Crystal  Space group  System  Functional  Remark  Result  experimental value
Al1 As3 In4 Sb2  R3m  -1.5% (0001) biaxial strain  PBEsol  -  density of states within about 0.2 eV of the Fermi level 0.040 states/eV per atom; energy relative to the unstrained cell 4.424 meV/atom; mean in-plane stress, positive in tension -1.627 GPa  -
Li2 O1  Pnma  uniaxially strained by +1% along [010], zero transverse strain  r2SCAN  without LO-TO splitting  top optical phonon 681 cm-1  unstrained Li2 O1 (antifluorite, Fm-3m): highest zone-centre phonon 520 cm⁻¹ (powder, Raman spectroscopy)
Al1 As1  -  +2% (111) biaxial strain  r²SCAN+D4  -  energy relative to the unstrained cell 9.562 meV/atom; mean in-plane stress, positive in tension 3.281 GPa  -
Hg1 Mg4 S2 Se3  R3m  under +2.4% shear between [11-20] and [0001]  HSE06  -  computed smallest direct gap 1.689 eV; energy relative to the unstrained cell 0.732 meV/atom; shear stress 0.384 GPa  -
Au1 Bi1 Sr1  F-43m  -  r²SCAN+SOC  -  density of states within about 0.4 eV of the Fermi level 0.163 states/eV per atom  -
Al2 Ba1 S4  I422  -  HSE06  -  computed band gap 4.85 eV  Al2 Ba1 S4 (cubic, Pa-3): band gap 4.1 eV
Cd1 N1 Se3  R-3  -  HSE06+D3(BJ)  -  lowest optical phonon at the zone centre (negative if imaginary) 53.51 cm⁻¹  -
C5 Nb1 Si4  P3m1  -  LDA  -  density of states within about 0.2 eV of the Fermi level 0.339 states/eV per atom  -
Mg2 Ta1 Ti1  P4/mmm  constrained to the TiTaIn2 lattice  SCAN+rVV10  -  computed band gap 0.00 eV  -
Au3 Sb2 Sn1  I4/mmm  -  PET-OMat-S (machine-learned potential)  -  elastic constant C11 86.83 GPa; elastic constant C12 88.67 GPa; elastic constant C13 37.29 GPa; elastic constant C33 121.3 GPa; elastic constant C44 0.16 GPa  -
Se1 Si2 Te1 Ti2  P4mm  constrained to the Zr2Si2TeSe lattice  PBEsol  doubtful: a control may not isolate what it is meant to, or may not be quite as described  resistivity times mean free path, ρλ (along c) 616.7 10⁻¹⁶ Ω m²  -
L12 CrNi3  Pm-3m  [001] axis strained uniaxially by +1%  AM05+SOC  -  computed band gap 0.00 eV  -
In5 Sr1  P6/mmm  -  r2SCAN  -  volume 27.7 Å³/atom  -
Ca1 Cu1 Sr2  P4mm  -  r²SCAN+rVV10  -  energy of formation 0.06 eV/atom  -
Ga2AlB3N2As4  Cm  -  PBEsol  -  volume 14.5 Å³/atom  -
Li1 N1 O1 Zr1  Pmmn  -  OFR2  -  computed band gap 1.84 eV  -